We ran PW91 on Pb2CaSrO6 [P4/mmm] and found that its calculated band gap is 0.0 eV.

We ran SCAN on Ru2LaGe2 [I4/mmm] (-1% equibiaxial strain in (110)) and found that its density of states within about 0.2 eV of the Fermi level is 0.426 states/eV per atom.

We ran MACE-MPA-0 (machine-learned potential) on beta-Sn3N4 (initial structure: P63) and found that its energy relative to the P63/m structure is 0.00 meV/atom.

When anatase TiO2 [I41/amd] is calculated with rev-vdW-DF2, the volume is 12 Å³/atom. In experiments on TiO2 (I41/amd), the volume is 11.36 Å³/atom (diffraction).

We ran DFT (PBE) on ordered MoSe0.25Te1.75 [P3m1] (+0.5% equibiaxial strain in (0001)) and found that its calculated band gap is 0.4 eV.

We ran DFT (PBEsol) on Ga3PSb2 [C222] (remark: doubtful: it includes the strain energy of another functional's geometry) and found that its formation energy is -0.2 eV/atom.

When Ni2Pd2SiGe3 [Pm] (+3% uniaxial strain parallel to [100]) is calculated with LAK, the density of states within about 0.2 eV of the Fermi level is 0.345 states/eV per atom.

When Mn6GaSn [P-6m2] (-0.8% uniaxial strain along [0001]) is calculated with DFT (PBEsol), the calculated band gap is 0.0 eV.

When NbZr2O6 [P-3m1] is calculated with DFT-LDA (remark: doubtful: it includes the strain energy of another functional's geometry), the formation energy is -3.4 eV/atom.

We ran rev-vdW-DF2 on NbMo2ReS8 [P3m1] (-1.5% biaxial strain in the (0001) plane) and found that its volume is 18 Å³/atom.

We ran GW (G0W0 from PBE) on zinc-blende BeS [F-43m] (+0.75% uniaxial strain parallel to [001]) and found that its calculated band gap is 4.5 eV. Measurements on unstrained BeS (F-43m) find a band gap of 5.5 eV.

When NiPtV [Pmmm] (+1.5% equibiaxial strain in (001)) is calculated with DFT (PBE), the density of states within about 0.2 eV of the Fermi level is 0.843 states/eV per atom.

When a sheet of TiVTe4 is calculated with DFT-LDA, the work function is 5.0 eV.

When ordered AlP0.5As0.5 [Pmn2_1] is calculated with PBE+D3(BJ) (remark: doubtful), the hole mass (harmonic mean over directions) is 0.449 m_e.

When Be3CS [P3m1] (-1.2% equibiaxial strain in (0001)) is calculated with PBE+D3(BJ), the strain normal to the (0001) plane is -0.325 %.

When a 2D slab of ZrSeTe is calculated with DFT (PBE), the work function is 4.9 eV.

When ordered AlP0.5Sb0.5 [P-4m2] is calculated with DFT-LDA, the lowest optical phonon at the zone centre (negative if imaginary) is 97.65 cm⁻¹.

We ran r2SCAN meta-GGA on InHgEu2 [Fm-3m] and found that its mean Fermi velocity is 2.372 10⁵ m/s and its largest spin moment on one atom is 6.517 μB.

When TlMnW2O8 [P2/c] is calculated with PBE+U, the magnetic moment is 0.4 μB/atom.

We ran PET-MAD-S 1.6 (machine-learned potential) on MgSnCd2O4 [Pmm2] (+0.8% equibiaxial strain in (001)) and found that its volume is 16 Å³/atom.

When Sn3S2Se [P-3m1] is calculated with DFT (PBEsol), the lattice constant a is 4.112 Å, the lattice constant c is 10.06 Å, the density is 5.627 g/cm³, the mean distance to the nearest neighbour is 2.893 Å, the shortest distance from S to its first shell of neighbours is 2.879 Å and the longest distance from S to its first shell of neighbours is 2.881 Å.

When 19H-SiC is calculated with HSE06@PBE, the calculated band gap is 2.9 eV. In experiments on SiC (α, P63mc), the band gap is 3.03 eV (0 K, indirect).

We ran PW91 on Ga3N2P [P6_3mc] and found that its density of states within about 0.4 eV of the Fermi level is 0.062 states/eV per atom.

When diamond-cubic Ge is calculated with PBE+SOC (remark: doubtful), the density of states within about 0.2 eV of the Fermi level is 0.015 states/eV per atom.